First-principles data

compound & space group & case & functional & remark & result & expt. \\
\hline
Mg3ZnO4 & P4/mmm & - & PBEsol & - & theoretical minimum direct band gap 3.303 eV & - \\
Ga2Al3BAs6 & P3m1 & +1.5% shear strain between [11-20] and [1-100] & PBE & - & average nearest-neighbor distance ⟨d$_{NN}$⟩ 2.384 angstrom; shortest Al–X distance (X in the first shell) 2.443 angstrom; distance from Al to its farthest first-shell neighbor 2.503 angstrom & - \\
orthorhombic In$_3$As$_2$Sb & Imm2, no. 44 & - & PET-OMAD-S (machine-learned potential) & - & Hill-averaged shear modulus G$_H$ 22.71 GPa; E$_{VRH}$ 58.88 GPa; VRH Poisson's ratio 0.296; H$_V$ (empirical estimate) 3.430 GPa; v$_L$ (polycrystal) 3.729 km/s; v$_t$ (polycrystal) 2.007 km/s & - \\
tetragonal AuGaSn & I4mm, no. 107 & - & PET-OMat-S (machine-learned potential) & - & lowest optical phonon frequency at Γ (imaginary shown as negative) 21.75 1/cm & - \\
hexagonal Co$_7$Ge$_4$ & P$\bar{6}$m2, no. 187 & (0001) in-plane biaxial strain of +1.5% & PW91 & - & mean density of states in a window of roughly ±0.4 eV centred on E$_F$ 1.083 states/eV per atom; spin polarization around the Fermi energy -34.34 %; largest atomic spin magnetic moment 1.086 μB & - \\
trigonal ordered MoS$_{0.5}$Te$_{1.5}$ & P$\bar{3}$m1, no. 164 & (0001) in-plane biaxial strain of -2.25% & rev-vdW-DF2 & - & E$_{strained}$ − E$_{unstrained}$ 13.38 meV per atom; direction-averaged in-plane stress σ$_{ip}$ (positive for tension) -4.123 GPa & - \\
RbNaMnO3 & Cmcm & - & PBE+U & - & formation energy from the elements -1.83 eV per atom & - \\
MnCoSb6 & C2/m & - & LDA & - & mean density of states in a window of roughly ±0.4 eV centred on E$_F$ 0.496 states/eV per atom; spin polarization around the Fermi energy -68.60 %; largest atomic spin magnetic moment 2.013 μB & - \\
trigonal LaBi$_2$TiO$_6$ & P3m1, no. 156 & - & MACE-MPA-0 (machine-learned potential) & - & lowest optical phonon frequency at Γ (imaginary shown as negative) -183.1 1/cm & - \\
SnTe & - & sheet, uniaxially strained in-plane by -0.75%, normal to a shortest lattice vector & HSE06@PBE & doubtful: the k-points may have missed a band edge, or a crossing of bands & EA 3.19 eV & - \\
Ta2WRu & P4/mmm & +3% uniaxial strain along [110] & PET-OMat-S (machine-learned potential) & - & mean atomic volume 16.7 Å³/atom & - \\
tetragonal NiSe & P4$_2$/mmc, no. 131 & uniaxially strained by +3% along [001] & PBEsol & - & avg. Fermi velocity v$_F$ 1.988 10⁵ m/s; E$_{strained}$ − E$_{unstrained}$ 4.419 meV per atom; stress along the uniaxial loading direction (positive for tension) 2.305 GPa & - \\
hcp Ru & - & (11$\bar{2}$0) in-plane biaxial strain of -1.2% & EAM (force field) & - & mean atomic volume 13.4 Å³/atom & unstrained Ru (P63/mmc): volume = 13.55 Å³/atom (diffraction) \\
monoclinic ScGa$_2$PO$_7$ & Cm, no. 8 & uniaxially strained by -0.75% along [010] & LDA & - & a-axis lattice constant 6.472 angstrom; b-axis length 7.587 angstrom; lattice parameter c 5.376 angstrom; density ρ 4.349 g/cm^3; average nearest-neighbor distance ⟨d$_{NN}$⟩ 1.709 angstrom; shortest P–X distance (X in the first shell) 1.522 angstrom & - \\
hcp Al & P63/mmc & - & PBEsol & - & lowest optical phonon frequency at Γ (imaginary shown as negative) 137.3 1/cm & - \\
orthorhombic Ta$_2$S$_5$ & Cmmm, no. 65 & - & r²SCAN+rVV10 & - & mean density of states in a window of roughly ±0.2 eV centred on E$_F$ 0.503 states/eV per atom & - \\